DFT results

- Nb1 P3 Ta2 (#38), (010) surface plane, d_slab = 4.9 Å: PBEsol (remark: doubtful: the cell's symmetry or starting geometry may have kept it from a lower structure) E_vac − EF 4.38 eV
- B1 Fe1 Ni1, film, in (010) orientation,, t_film ≈ 8 Å, surface ∥ parent {100}_tet, Mn replacing the outermost Fe: PBEsol E_vac − EF 3.91 eV
- Ge1 Mo1 Si5 W2 (#8), (010) surface plane, d_slab = 9.2 Å: WC E_vac − EF 4.42 eV
- Cu (Fm-3m), (111) surface, 8.4 Å film: r2SCAN+D3(BJ) E_vac − EF 4.77 eV [experimental value: work function = 4.94 eV (single crystal, (111) face, clean surface)]
- WMo2 (C2/m), (010) surface, 6.6 Å film: vdW-DF2 E_vac − EF 4.48 eV
- Al1 Br1 N2 Sn1, film, in (100) orientation,, ≈7-Å-thick layer with the outermost Br substituted by I, indices in the ordered crystal's lattice basis: PBEsol E_vac − EF 5.11 eV
- Mo2NiB2 (Immm), (010) surface, 4.5 Å film: r2SCAN E_vac − EF 5.02 eV
- Se1 Sn1 Ti1 (#156), (11-20) surface plane, d_slab = 5.0 Å: r2SCAN (remark: doubtful) E_vac − EF 4.00 eV
- Al4 Ir2 Ni1 Ru1 (#166), (10-10) surface plane, d_slab = 6.0 Å: PBEsol E_vac − EF 4.66 eV
- Co1 Pd1 (#187), (11-20) surface plane, d_slab = 8.0 Å: PBEsol E_vac − EF 4.69 eV
- Mo (Im-3m), (110) surface, 13.4 Å film: PW91 E_vac − EF 4.19 eV [experimental value: work function = 4.95 eV ((110) face)]
- kagome FeGe, (10-10) surface plane, d_slab = 5.7 Å: PBE E_vac − EF 4.44 eV
- B1 Mo1 (#141), (110) surface plane, d_slab = 4.4 Å: LDA E_vac − EF 5.30 eV
- WGeSi, (110) film, about 9 Å thick: PBE E_vac − EF 4.37 eV
- PdNiGe2 (Pmn21), (100) surface, 7.0 Å film: PBEsol E_vac − EF 4.62 eV
- Au2 Sc1 (#139), (001) surface plane, d_slab = 13.2 Å: PBE E_vac − EF 4.78 eV
- Fe2Ni (P-3m1), (10-10) surface, 7.0 Å film: PBE E_vac − EF 4.72 eV
- C1 Si2 (#227), (001) surface plane, d_slab = 8.1 Å: PBE E_vac − EF 3.97 eV
- O3-LiCoO2, (11-20) surface plane, d_slab = 7.0 Å: PBEsol E_vac − EF 4.35 eV [experimental value: LiCoO2 (R-3m): work function = 4.36 eV (p-type)]
- Ba1 Ge2 Zr1 (#31), (100) surface plane, d_slab = 7.8 Å: LDA E_vac − EF 3.04 eV
- Ag2 Ga1 Sn1 (#187), (11-20) surface plane, d_slab = 9.7 Å: PBE E_vac − EF 4.15 eV
- Cu2 Pt1 (#139), (100) surface plane, d_slab = 6.9 Å: PBE E_vac − EF 4.57 eV
- CoCu2 (I4/mmm), (001) surface, 11.2 Å film: RPBE E_vac − EF 4.35 eV
- Bi1 Se4 V1 (#10), two-dimensional crystal, thickness 1 layer: LDA E_vac − EF 5.58 eV